{"compound": "YSeF", "space_group": "P21/m", "method": "r2SCAN+rVV10", "volume per atom [Å³ per atom]": 21, "experiment": "volume 21.41 Å³/atom (diffraction)"}
{"compound": "Cs₅AuBi₂", "space_group": "R-3m, no. 166", "method": "r2SCAN", "volume per atom [Å³ per atom]": 48}
{"compound": "AlV4Te8", "space_group": "F-43m", "method": "r2SCAN+rVV10", "volume per atom [Å³ per atom]": 26}
{"compound": "CuMg₂InS₄", "space_group": "I-42m, no. 121", "method": "r2SCAN", "volume per atom [Å³ per atom]": 22}
{"compound": "ZnBe₃Te₄", "space_group": "R3m, no. 160", "method": "r2SCAN+rVV10", "volume per atom [Å³ per atom]": 24}
{"compound": "Cu24Al5", "space_group": "I-43m", "method": "r2SCAN", "volume per atom [Å³ per atom]": 12}
{"compound": "Zr36O", "space_group": "P-3m1", "system": "no spin", "method": "r2SCAN", "volume per atom [Å³ per atom]": 23}
{"compound": "Li₃Ba₂MgSb₄", "space_group": "P-4m2, no. 115", "method": "r2SCAN", "volume per atom [Å³ per atom]": 27}
{"compound": "Fe3Pt7", "space_group": "P4/mmm", "method": "r2SCAN", "volume per atom [Å³ per atom]": 15}
{"compound": "Zn₂TeSe", "space_group": "P3m1, no. 156", "method": "r2SCAN+rVV10", "volume per atom [Å³ per atom]": 25}
{"compound": "Hf₃N", "space_group": "R-3c, no. 167", "method": "r2SCAN+rVV10", "volume per atom [Å³ per atom]": 17}
{"compound": "Th₂C", "space_group": "R-3m, no. 166", "method": "r2SCAN+D4", "volume per atom [Å³ per atom]": 25}